First-principles data

With PBEsol, we obtain for PtPd15 (P-6m2) a computed band gap of 0.00 eV.

Calculations on Bi8AuZnRh2 (I4/mmm) with PBEsol (remark: without LO-TO splitting) yield a top optical phonon of 131 cm-1.

Calculations on C2N2O6S2 (C2/c) (at 4.5 GPa) with r2SCAN+D3(BJ) (remark: without LO-TO splitting) yield a top optical phonon of 1737 cm-1.

With r2SCAN, we obtain for LaBaNaBr6 (P3) a shear modulus (Hill average) of 13.80 GPa, a Young's modulus (Hill average) of 35.95 GPa, an elastic constant C11 of 45.17 GPa, an elastic constant C12 of 20.06 GPa and an elastic constant C13 of 25.03 GPa.

Calculations on RbYIn2Br6 (R3) (on the lattice of RbYIn2Cl6) with GW (G0W0 from r2SCAN) yield a computed band gap of 4.71 eV.

With optB88-vdW, we obtain for PdSe2 (P21/c) (-2% equibiaxial strain in (010)) an energy relative to the unstrained cell of 6.153 meV/atom and a mean in-plane stress, positive in tension of -2.214 GPa.

Experiment gives PtFe (P4/mmm) an ordered moment of 2.8 μB (for Fe, by neutron diffraction, on a bulk sample). Calculations on L10 PtFe (P4/mmm) with PBEsol yield a density of states within about 0.2 eV of the Fermi level of 0.647 states/eV per atom, a mean Fermi velocity of 5.120 10⁵ m/s, a spin polarisation near the Fermi level of -34.83 % and a largest spin moment on one atom of 2.855 μB.

Calculations on NbYPb2O6 (C2/m) (+2.4% equibiaxial strain in (001)) with PET-OMat-S (machine-learned potential) yield a volume of 15.1 Å³/atom.